Simulation summary

Task: estimate the r2SCAN result for CaLaNi intermetallic [I4mm] (remark: doubtful).
Answer: mean magnitude of the group velocity on the Fermi surface 2.901 10⁵ m/s

Q: What does PET-MAD-S 1.6 (machine-learned potential) give for IrPtCu6 intermetallic [P4/mmm]?
A: The C44 is 111.0 GPa, the ν (Hill average) is 0.310, the v_L (polycrystal) is 4.573 km/s, the aggregate shear-wave velocity V_S is 2.401 km/s and the Θ_D (elastic) is 345.7 K.

Q: What does SCAN+rVV10 give for CsPbO6I [P312] (at 10 GPa)?
A: The V/N is 16.1 Å3/atom.

Q: What does r2SCAN give for Hf2ZrRh intermetallic [P4/mmm] (-0.8% uniaxial strain along [110])?
A: The a is 3.272 Å, the length of lattice vector c is 7.370 Å, the mass per unit volume is 11.60 g/cm^3, the mean nearest-neighbor separation is 2.878 Å, the shortest Zr–X distance (X in the first shell) is 3.103 Å and the first-shell Zr bond distance (max.) is 3.685 Å.

Task: estimate the r2SCAN result for AgAl3 intermetallic [C2/c].
Answer: average distance from the Ag site to its 12 nearest neighbors 2.859 Å

Q: What does PET-OMat-S+D3(BJ) (machine-learned potential) give for beta-beryllium monoxide (+1.2% biaxial strain in the (001) plane)?
A: The ΔE vs. the undeformed cell is 2.706 meV/atom and the average in-plane stress (tensile positive) is 5.050 GPa.

Q: What does HSE06 give for CsRbH2S2 [Pm] (+0.75% biaxial strain in the (100) plane) (remark: doubtful: the differences between the cells may be largely numerical noise or rounding; without LO-TO splitting)?
A: The highest optical phonon frequency at Γ is 2684 cm^-1.

Task: estimate the MACE-MPA-0 (machine-learned potential) result for Bi4As2TeSe3 [Cm] (remark: without LO-TO splitting).
Answer: highest optical phonon frequency at Γ 192 cm^-1

Task: estimate the r2SCAN result for In4Bi intermetallic [P-3m1] (-0.8% uniaxial strain along [1-100]).
Answer: frequency of the lowest Γ-point optical mode (negative values denote imaginary frequencies) 14.66 cm^-1

Q: What does PET-OMat-S (machine-learned potential) give for the niobium vanadium carbide NbV3C4 [Pmm2]?
A: The ΔH_f is 0.09 eV atom⁻¹.

Q: What does r2SCAN give for diindium trioxide [C2/m] (+1.5% uniaxial strain along [100]) (remark: without LO-TO splitting)?
A: The highest optical phonon frequency at Γ is 627 cm^-1.
In experiments on In2O3 (Ia-3), the highest zone-centre phonon is 636 cm⁻¹ (at 10 K, by Raman spectroscopy, on a single crystal).

Q: What does r2SCAN give for Y3Zn2CdIn6 intermetallic [C2/m] (+1% uniaxial strain along [010])?
A: The V/N is 23.0 Å3/atom.

Q: What does r2SCAN give for PbAl2Si2O8 [P-3]?
A: The average electron effective mass is 0.64 m_0.

Task: estimate the PET-OMat-S (machine-learned potential) result for Mg2Hg5STe6 [R3m].
Answer: isotropic shear modulus μ (Hill approximation) 13.22 GPa, VRH Young's modulus 35.07 GPa, C11 55.08 GPa, C12 24.43 GPa, C13 21.46 GPa and C33 58.65 GPa

Task: estimate the SevenNet-l3i5 (machine-learned potential) result for TiNi2Al3 [P-3m1].
Answer: V/N 13.6 Å3/atom

Task: estimate the PBEsol result for In2S2Se [I4_1md].
Answer: V/N 30.5 Å3/atom

Task: estimate the PBEsol+U result for YSc4 intermetallic [I4/mmm].
Answer: density of states within about 0.2 eV of the Fermi energy 1.797 states/eV per atom

Task: estimate the TM result for Sr2Mg2SiGe [P4mm].
Answer: calculated VBM–CBM gap 0.00 eV

Task: estimate the HSE06 result for LaPb3 [R-3m].
Answer: calculated VBM–CBM gap 0.00 eV
Measurements on LaPb3 (Pm-3m) find a band gap of 0 eV (a metal, no gap).

Task: estimate the HISS result for the tungsten molybdenum nitride WMoN [P2/m].
Answer: density of states within about 0.2 eV of the Fermi energy 0.404 states/eV per atom

Task: estimate the HSE06 result for Nb2In intermetallic [I4/mmm].
Answer: density of states within about 0.2 eV of the Fermi energy 0.535 states/eV per atom and mean magnitude of the group velocity on the Fermi surface 4.879 10⁵ m/s

Task: estimate the HSE06 result for Cs2CdCl2Br2 [I4/mmm].
Answer: Θ_D (elastic) 132.2 K

Q: What does PBEsol give for the hafnium tin niobium oxide Hf2SnNbO8 [Cmm2]?
A: The V/N is 12.4 Å3/atom.

Q: What does r2SCAN give for Ta2VNi [P4/mmm]?
A: The mass per unit volume is 13.15 g/cm^3, the mean nearest-neighbor separation is 2.684 Å, the a is 3.146 Å, the length of lattice vector c is 6.018 Å and the average distance from the V site to its 14 nearest neighbors is 2.865 Å.

Q: What does PBEsol give for the magnesium cadmium oxide MgCdO2 [I-42d] (at 12 GPa)?
A: The V/N is 11.6 Å3/atom.

Task: estimate the PBEsol result for InAl5P6 [C222].
Answer: calculated VBM–CBM gap 1.49 eV

Task: estimate the PET-OMAD-S (machine-learned potential) result for YCu2Sn intermetallic [Fm-3m].
Answer: compression modulus 93 GPa

Q: What does PET-OMAD-S (machine-learned potential) give for the rubidium potassium palladium hydride RbKPdH2 [I4mm]?
A: The frequency of the lowest Γ-point optical mode (negative values denote imaginary frequencies) is 51.96 cm^-1.

Task: estimate the optPBE-vdW result for zirconium orthogermanate [I4_1/amd].
Answer: compression modulus 190 GPa
In the lab, ZrGeO4 (I41/a) shows a bulk modulus of 238 GPa (high-pressure angle-dispersive powder X-ray diffraction).

Q: What does HISS give for the magnesium mercury zinc sulfide MgHg2ZnS4 [R3m]?
A: The calculated direct gap E_g,dir is 2.032 eV, the harmonic average of the effective mass of holes over crystal directions is 0.390 m_0, the isotropic shear modulus μ (Hill approximation) is 22.17 GPa, the VRH Young's modulus is 59.94 GPa, the C11 is 101.2 GPa and the C12 is 51.07 GPa.

Q: What does RPA@r²SCAN give for TaPtAl intermetallic [F-43m]?
A: The ΔH_f is -0.69 eV atom⁻¹.

Q: What does PBEsol+DMFT give for MnIrPtAu [Pmmm]?
A: The long-time d-shell moment in the paramagnet (maximum over sites) is 3.839 Bohr magnetons and the maximum short-time (τ = 0) d-shell moment is 3.961 Bohr magnetons.